O7Si2Tm2 (C2/m, No. 12); r2SCAN+rVV10; density 6.12 g/cm³; energy above competing phases -28 meV/atom [lab value: density 5.91 g/cm³ (type C (monoclinic), powder, X-ray density)]
Ba2CuUO6 (I4/m), (112) surface; DFT-r2SCAN; surface energy 0.78 J/m²
Ga4GeSb2Se (I-42m); G₀W₀@r2SCAN (with r2SCAN's spin-orbit coupling added); calculated least direct gap by G0W0 with spin-orbit coupling 0.43 eV; calculated excess of the least direct gap over the band gap by G0W0 with spin-orbit coupling 0.00 eV
IrN2 (P21/c); Boltzmann equation in the hybrid HSE06; share of the lattice thermal conductivity that is tunnelling between modes at 300 K by the Boltzmann equation in HSE06 0.05 %; ratio of the best direction's lattice thermal conductivity to the worst's at 300 K by the Boltzmann equation in HSE06 1.22; lattice thermal conductivity in its worst direction at 300 K by the Boltzmann equation in HSE06 163.54 W/(m K); mean width of the phonons, as a share of their frequency, at 300 K by the Boltzmann equation in HSE06 0.19 %; mean lattice thermal conductivity in HSE06 at 300 K 180.6 W/(m K)
HfLa3O (Pm-3m, No. 221); Eliashberg theory (on r2SCAN's linear response, with PBEsol's spin-orbit correction); coherence length without defects in r2SCAN, with any correction for spin-orbit coupling 150 nm; product of λ and the phonons' mean square energy in r2SCAN, with any correction for spin-orbit coupling 96 meV²; logarithmic mean energy of the phonons that couple in r2SCAN, with any correction for spin-orbit coupling 9.5 meV
AgCeMg (P-62m, No. 189); DFT-r2SCAN; shear modulus 17 GPa; Young's modulus 46 GPa
CsCuS3Zr (Cmcm, No. 63); DFT-HSE06; calculated least direct gap 1.50 eV [lab value: band gap 1.42 eV (diffuse reflectance)]
ScSe3Y (Pnma, No. 62), temperature: 600, bands: hse06, carriers: electrons, doping: 19; phonons at Γ and the response to a field (r2SCAN+rVV10); static permittivity, as AMSET was given it 20.9; polar phonon's effective energy 31 meV
O6PbTi2 (P-31m, No. 162); B3LYP (remark: without LO-TO splitting); highest zone-center phonon frequency 686 cm⁻¹
MgAl2SiN4 (Pmn21), temperature: 300; Boltzmann equation in the hybrid HSE06; mean lattice thermal conductivity at 300 K by the Boltzmann equation in HSE06 102.57 W/(m K); lattice thermal conductivity in its worst direction at 300 K by the Boltzmann equation in HSE06 100.33 W/(m K); ratio of the best direction's lattice thermal conductivity to the worst's at 300 K by the Boltzmann equation in HSE06 1.05; mean width of the phonons, as a share of their frequency, at 300 K by the Boltzmann equation in HSE06 0.30 %; share of the lattice thermal conductivity that is tunnelling between modes at 300 K by the Boltzmann equation in HSE06 0.00 %
AgGaMg2S4(102) (I-42m, No. 121); DFT-r2SCAN; surface energy 0.60 J/m²
PtSnS (P213); an optimally tuned hybrid with spin-orbit coupling; calculated band gap 0.99 eV
AlSb (F-43m, No. 216); DFT-HSE06; calculated least direct gap 2.24 eV [lab value: smallest direct gap 2.22 eV (zincblende, 298 K, electroreflectance)]
Al5Fe6Ga (Cmmm, No. 65); DFT-r2SCAN; shear modulus 80 GPa; Young's modulus 202 GPa
Cu3InTe4(113) (P-4m2, No. 115); r2SCAN+rVV10; surface energy 0.49 J/m²
AgSb3Sn2 (P-3m1, No. 164); DFT-r2SCAN; ratio of the second-greatest to the greatest of the three principal plasma energies 0.91; share of sunlight that a flat surface absorbs 18 %; transmittance of daylight through a film 200 nm thick 0.00 %; plasmonic quality −ε1/ε2 at 555 nm 1.52; reflectance at 555 nm 82 %; contrast of the reflectance between polarisations at 555 nm 3 points